Computed values

PW91 run on CrVO4-type PVO4 [No. 63], -1.2% uniaxial strain along [100] (remark: not the ground state) finished: calculated VBM–CBM gap = 0.00 eV
DFT-PBEsol run on Na3As-type Na3Sb, +2.4% biaxial strain in the (11-20) plane, other dimensions held finished: calculated VBM–CBM gap = 0.28 eV [observed: Na3Sb (hexagonal, P63/mmc): band gap = 1.1 eV (n-type photocathode)]
DFT-PBE run on Hg2ZnS2Se [No. 156], -1% uniaxial strain along [1-100] (remark: without LO-TO splitting) finished: top zone-centre optical mode = 273 cm⁻¹
DFT (LDA) run on MnCl2 [No. 12], +0.75% shear strain between [100] and [010] finished: net magnetization = 0.00 μ_B/atom
DFT-PBE run on Mn4Se3Te [No. 25], -3.6% uniaxial strain along [100], other dimensions held finished: average nearest-neighbor distance ⟨d_NN⟩ = 2.645 angstrom, distance from manganese to the closest atom in its first coordination shell = 2.607 angstrom, longest Mn bond length in the first coordination shell = 3.244 angstrom
DFT (LDA) run on B20 NiSi [No. 198], -4.5% uniaxial strain along [111], other dimensions held (remark: doubtful: the k-mesh, or the interpolation on it, may be too coarse) finished: DOS near E_F (about ±0.2 eV) = 0.323 states/eV per atom
HSE06@PBE run on PbHgBr4, sheet, on the lattice of CdHgBr4 finished: valence band maximum below the vacuum level = 7.02 eV
SevenNet-l3i5 (machine-learned potential) run on YInN2 [I41/amd] finished: arithmetic mean of the Voigt and Reuss shear moduli = 79.68 GPa, Young's modulus (Voigt–Reuss–Hill average) = 201.8 GPa, elastic modulus C11 = 222.3 GPa, elastic modulus C12 = 81.66 GPa, elastic modulus C13 = 100.9 GPa, elastic modulus C33 = 302.2 GPa
PET-MAD-S 1.6 (machine-learned potential) run on In2AlSb3 [No. 156] finished: volume per atom = 33.1 Å³ per atom
DFT-r2SCAN run on Ba3BPO3 [No. 194], +1% biaxial strain in the (0001) plane finished: frequency of the lowest Γ-point optical mode (negative values denote imaginary frequencies) = 45.48 cm⁻¹, average ε_∞ = 4.690, polarization-averaged long-wavelength refractive index = 2.166
DFT-PBEsol run on BaReO3 [No. 186], +2% biaxial strain in the (0001) plane finished: volume per atom = 15.9 Å³ per atom
GFN1-xTB (tight binding) run on ZrTi4N5 [No. 87] finished: elastic modulus C44 = 105.3 GPa, isotropic Poisson ratio (VRH) = 0.291, polycrystalline longitudinal sound velocity = 7.777 km s⁻¹, isotropic aggregate V_S = 4.222 km s⁻¹, θ_D from elastic constants = 665.8 K
rev-vdW-DF2 run on NaCa2LaTi4O12 [P-42m], +1.6% biaxial strain in the (100) plane, other dimensions held finished: hole effective mass (harmonic mean over directions) = 1.893 m_0
DFT (LDA) run on Al2PAs [P3m1], at 0.5 GPa finished: volume per atom = 21.1 Å³ per atom
PBE+D3(BJ) run on SnGe2Si3N8 [No. 6] finished: volume per atom = 12.0 Å³ per atom
DFT-PBEsol run on In4Sb3P [No. 215] finished: H_V (empirical estimate) = 3.358 GPa, polycrystalline longitudinal sound velocity = 3.735 km s⁻¹, isotropic aggregate V_S = 2.006 km s⁻¹, θ_D from elastic constants = 209.8 K
PBE+D3+SOC run on trigonal Te [No. 152] finished: frequency of the lowest Γ-point optical mode (negative values denote imaginary frequencies) = 86.47 cm⁻¹
PBE+U run on Ag2Co2TeO6 [No. 12] finished: formation enthalpy = -1.18 eV/atom
DFT (LDA) run on MgZnS2 [R3m] finished: formation enthalpy = -1.19 eV/atom
DFT-PBEsol run on Li2TaNbO6 [No. 5], +3.6% uniaxial strain along [010], other dimensions held finished: hole effective mass (harmonic mean over directions) = 1.536 m_0, strain energy = 9.417 meV atom⁻¹, axial stress under uniaxial loading (tensile positive) = 7.488 GPa
WC run on α-Ge, at 3 GPa finished: calculated minimum vertical band gap = 0.222 eV
rev-vdW-DF2 run on GaN5O14 [No. 82], +4.5% biaxial strain in the (001) plane finished: volume per atom = 13.2 Å³ per atom [observed: unstrained GaN5O14 (C2): volume = 12.78 Å³/atom (173 K, diffraction)]
DFT-PBE run on CsCoCl3 [P63/mmc], spins ferromagnetic finished: net magnetization = 0.60 μ_B/atom
MACE-MPA-0 (machine-learned potential) run on Mg4GeHfO8 [No. 156] finished: formation enthalpy = -2.68 eV/atom
WC run on Ti2SiN [R-3m] finished: DOS near E_F (about ±0.2 eV) = 0.661 states/eV per atom, Fermi velocity averaged over the Fermi surface = 4.053 10⁵ m/s
WC run on paraelectric LiNbO3 [No. 167], +3% biaxial strain in the (0001) plane finished: strain energy = 15.03 meV atom⁻¹, average in-plane stress (σ_xx + σ_yy)/2 (tensile > 0) = 7.026 GPa
MACE-MPA-0 (machine-learned potential) run on rock-salt NaF [Fm-3m], -2% uniaxial strain along [110] finished: volume per atom = 13.2 Å³ per atom [observed: unstrained NaF (Fm-3m): volume = 12.49 Å³/atom (341 K, diffraction)]
DFT-PBE run on WFe2B4 [Immm] finished: net magnetization = 0.19 μ_B/atom
DFT-PBEsol run on InGa2Sb3 [No. 156] finished: formation enthalpy = -0.07 eV/atom
rev-vdW-DF2 run on c-BN finished: arithmetic mean of the Voigt and Reuss shear moduli = 386.0 GPa, Young's modulus (Voigt–Reuss–Hill average) = 864.1 GPa, energy relative to the P63/mmc phase = -7.44 meV atom⁻¹ [observed: shear modulus = 409 GPa (cubic), Young's modulus = 909 GPa (single crystal)]
PET-OMat-S (machine-learned potential) run on SnSi4CGe4 [No. 160] finished: bulk modulus B = 71 GPa
DFT-PBEsol run on Ge9Si5 [No. 160], -0.8% biaxial strain in the (0001) plane finished: strain energy = 1.673 meV atom⁻¹, average in-plane stress (σ_xx + σ_yy)/2 (tensile > 0) = -1.516 GPa